With DFT (r2SCAN), we obtain for orthorhombic KCNS a lattice constant a of 6.693 Å, a lattice constant b of 6.658 Å, a lattice constant c of 7.500 Å, a density of 1.931 g/cm³, a mean distance to the nearest neighbour of 1.737 Å and a shortest distance between two atoms of 1.186 Å. In the lab, it shows a = 6.66, b = 6.635, c = 7.58 Å (diffraction, on the paper's own axes) and a density of 1.89 g/cm³ (orthorhombic).
Calculations on a nitrogen atom occupying an oxygen lattice site (2-fold site) in BaVO₃Cl in Pnma (1 of 24 replaced) with DFT (r2SCAN) yield a net spin moment of the cell of 1 μB and a largest spin moment on one atom of 0.532 μB.
Calculations on neutral interstitial nitrogen in LaZrN₂ in R3̄m (calculated in a cell of 28 atoms) with DFT-PBEsol yield a density of states within about 0.4 eV of the Fermi level of 0.245 states/eV per atom.
With hybrid DFT (HSE06), we obtain for rock salt mercury polonide a calculated band gap of 0.0 eV.
Calculations on a (1 0 0)-oriented surface of Nb₂In₅ in P4/mbm (5.0 Å slab) with DFT (r2SCAN) yield a surface energy of 1.2 J/m2.
Calculations on the (001) surface of Y2SnTe4 in C2/m (20.3 Å film) with GAM yield an ionization potential of 4.8 eV.
Calculations on a neutral Zn-on-Te antisite (site 2 of 4) in HgZn5Te6 in R3 (24-atom cell, from the pure elements) with hybrid DFT (HSE06) (remark: doubtful: it includes the strain energy of another functional's geometry) yield a formation energy of 4.3 eV.
With DFT (r2SCAN), we obtain for body-centered cubic vanadium a density of states within about 0.4 eV of the Fermi level of 1.598 states/eV per atom.
Calculations on MoSiGe in I4mm with DFT (r2SCAN) yield a volume of 14 Å³/atom.
With HISS, we obtain for Cs₂RbNbOF₅ in I4mm a calculated band gap of 0.0 eV.
Calculations on a (001) film of Au₂Ag₃Zn₆ (roughly 10 angstroms thick, using the ordered phase's crystallographic axes) with DFT-PBEsol yield a lattice constant a of 2.802 Å, a lattice constant b of 12.68 Å, a mean distance to the nearest neighbour of 2.594 Å and a height between the outermost atoms of 7.891 Å.
Calculations on a (1 0 0)-oriented surface of Tl₄InBr₅ in I4/m (15.5 Å slab) with vdW-DF3-opt1 yield an electron affinity of 3.4 eV.
With rMS-RPBEl, we obtain for a bismuth atom occupying a selenium lattice site (4-fold site) in Cr₄TiSe₈ in P3̄m1 (1 of 16 replaced) (remark: doubtful: it includes the strain energy of another functional's geometry) a substitution energy of 1.6 eV.
Calculations on Ag₂Au₆Al in Immm with r2SCAN+SOC yield a volume of 17 Å³/atom.
Calculations on Co2PdCu3Sn2 in Fmmm with DFT-PBEsol yield a mean distance from Pd to its 12 nearest neighbours of 2.699 Å.
Calculations on a bismuth atom occupying a molybdenum lattice site in molybdenum mononitride in P3m1 (1 of 18 replaced) with DFT (LDA) yield a density of states within about 0.4 eV of the Fermi level of 0.526 states/eV per atom.
Calculations on a neutral H interstitial in Zr5Cu3 in P4/mmm (32-atom cell) with DFT (r2SCAN) (remark: doubtful: the cells may differ in a second way, such as a distortion that only some of them made, so their differences needn't come from the stated change) yield a density of states within about 0.4 eV of the Fermi level of 0.761 states/eV per atom.
Calculations on a sheet of AsS₂ in C2 (3L) with rVV10 yield an ionization potential of 5.6 eV.
Calculations on Co substituting for Ga in rock-salt GaTe in Fm-3m (1 in 16) with DFT-PBEsol yield a substitution energy of 0.5 eV.
Calculations on a bismuth atom occupying a platinum lattice site in Tl₂PtCl₄Br₂ in I4/mmm (1 of 4 replaced) with DFT (r2SCAN) yield a lattice constant a of 7.108 Å, a lattice constant c of 10.15 Å, a mean distance from the doped site to its 6 nearest neighbours of 2.669 Å and a change in volume per atom of 1.972 %.
With DFT (r2SCAN), we obtain for a titanium atom occupying a tantalum lattice site in Ta₂Ru₅As in Pbam (1 of 8 replaced) a lattice constant a of 5.400 Å, a lattice constant b of 10.55 Å, a lattice constant c of 4.068 Å, a mean distance from the doped site to its 12 nearest neighbours of 2.760 Å and a change in volume per atom of -0.376 %.
Calculations on YHfP₂ in R3̄m with PET-MAD-S 1.6 (machine-learned potential) yield an elastic constant C44 of 94.30 GPa, a Poisson's ratio (Hill average) of 0.242, a longitudinal speed of sound in a polycrystal of 5.428 km/s, a transverse speed of sound in a polycrystal of 3.166 km/s and an elastic Debye temperature of 384.8 K.
With HSEsol, we obtain for fluorite-type radium fluoride a calculated band gap of 7.8 eV.
Calculations on an aluminum atom occupying a germanium lattice site (next to 2 Ge, 5 Hf and 4 Mo) in Hf₅Mo₅Ge₆ in P321 (1 of 12 replaced) with SG4 (remark: doubtful: the average over energy may be far from the value at the Fermi level itself, and can even change the other way) yield a density of states within about 0.4 eV of the Fermi level of 0.671 states/eV per atom.
With GAM, we obtain for the (110) surface of PdAg2F5 in C2/c (9.6 Å film) (remark: doubtful: it includes the strain energy of another functional's geometry) a surface energy of 0.3 J/m2.
Calculations on a (0 0 1)-oriented surface of ZrCo₄P₂ in P4₂/mnm (7.0 Å slab) with DFT-PBEsol yield a density of states within about 0.2 eV of the Fermi level of 1.234 states/eV per atom, a spin polarisation near the Fermi level of -34.55 % and a largest spin moment on one atom of 1.012 μB.
With HSE12s, we obtain for a (1 0 0)-oriented surface of ordered Mg₀.₂Cd₀.₈S₀.₆Te₀.₄ in I4̄m2 (8.6 Å slab) a calculated band gap of 2.1 eV.
Calculations on a (1 0 0)-oriented surface of Si₇C in I4̄2m (10.3 Å slab) with HISS (remark: doubtful: it includes the strain energy of another functional's geometry) yield a surface energy of 2.1 J/m2.
With hybrid DFT (HSE06), we obtain for HfAuIn in Cmcm a density of states within about 0.2 eV of the Fermi level of 0.291 states/eV per atom.
With HSEsol+SOC, we obtain for a (001) film of Au2Cu3 (about 15 Å thick, with Li for the outermost Au) (remark: doubtful) a density of states within about 0.2 eV of the Fermi level of 0.243 states/eV per atom.
With DFT (r2SCAN), we obtain for Hf₃Ni₂Si₃Ge in Cm a density of states within about 0.4 eV of the Fermi level of 0.341 states/eV per atom and an energy of mixing from Hf3Ni2Si4 and Hf3Ni2Ge4 in the C2/m structure of -4.136 meV/atom.
Calculations on a (0 0 1)-oriented surface of VSn in I4/mmm (14.8 Å slab) with rSCAN (remark: doubtful: it includes the strain energy of another functional's geometry) yield a surface energy of 0.6 J/m2.